compound & symmetry & case & measured & method & remark & result \\
\hline
Nb3CrAl2C2 & P3m1 & - & - & DFT-HSE06 & - & formation energy -0.38 eV per atom \\
Ga4Sb4P5As3 & Pmm2 & - & - & r2SCAN+rVV10 & doubtful: it includes the strain energy of another functional's geometry & formation energy 0.02 eV per atom \\
rhombohedral IrRu6 & R-3m & - & - & SG4 & - & formation energy 0.08 eV per atom \\
tetragonal LaLuP2 & P4/mmm & P2/m ordered phase, 67% dissimilar pairs & - & DFT-PBEsol & - & calculated band gap 0.00 eV \\
tetragonal BaAuSeF & P4/nmm & - & - & DFT (LDA) & - & mean electron effective mass 0.20 electron masses \\
C4H10Se & P21 & at 3 GPa & - & rVV10 & - & mean electron effective mass 1.03 electron masses \\
trigonal Ti3Ni2Cu & P-3m1 & - & - & MACE-MPA-0 (machine-learned potential) & - & shear modulus (Hill average) 19.48 GPa; Young's modulus (Hill average) 55.77 GPa; elastic constant C11 174.0 GPa; elastic constant C12 141.2 GPa; elastic constant C13 99.81 GPa; elastic constant C33 193.5 GPa \\
monoclinic HfZr2S3Se3 & Cm & +1.6% equibiaxial strain in (001) & - & PET-OMat-S+D3(BJ) (machine-learned potential) & - & energy relative to the unstrained cell 4.963 meV/atom; mean in-plane stress, positive in tension 2.084 GPa \\
tetragonal SrAgTeF & P4/nmm & - & - & SOGGA & - & formation energy -1.92 eV per atom \\
monoclinic Ru4Ag2CuNi5 & Cm & Cm ordered phase, 44% dissimilar pairs & - & DFT-HSE06 & doubtful: the run may have ended in a false, metastable or unconverged electronic or spin state & density of states within about 0.4 eV of the Fermi level 0.354 states/eV per atom; spin polarisation near the Fermi level -38.29 % \\
monoclinic TaNb2Ru8Co & Cm & - & - & SCAN & - & calculated band gap 0.00 eV \\
rhombohedral KNaSr2Cl6 & R3 & (10-10)-plane biaxial strain: -2.4%, cell clamped out of plane & - & DFT-r2SCAN & - & mean electron effective mass 0.45 electron masses \\
orthorhombic Rb2SiSb2 & Ibam & +1% equibiaxial strain in (010) & - & DFT-HSE06 & - & calculated smallest direct gap 1.436 eV; energy relative to the unstrained cell 1.082 meV/atom; mean in-plane stress, positive in tension 0.430 GPa \\
monoclinic La2TaNbN4O2 & Pm & with the lattice vectors of Y2TaNbN4O2 & - & DFT-HSE06 & - & calculated band gap 3.08 eV \\
monoclinic Ti3V2N4 & C2/m & - & - & PET-MAD-S 1.6 (machine-learned potential) & - & formation energy -1.67 eV per atom \\
4H-ZnS & P63mc & +0.5% biaxial strain in the (11-20) plane & unstrained ZnS (4-layer polytype, P63mc): volume = 19.81 Å³/atom (diffraction) & Stillinger-Weber (force field) & - & volume 19.8 Å³ per atom \\